Simulation summary

In the lab, Ag2O (Pn-3m) shows a highest zone-centre phonon of 540 cm⁻¹ (powder, 300 K, far-infrared absorption).
Task: estimate the r²SCAN result for cubic Ag2O (space group Pn-3m) (remark: without LO-TO splitting).
Answer: top optical phonon 549 cm-1

Task: estimate the GGA-PBEsol result for HfMoSi2 (hafnium molybdenum silicide) (space group No. 25) (remark: without LO-TO splitting).
Answer: top optical phonon 398 cm-1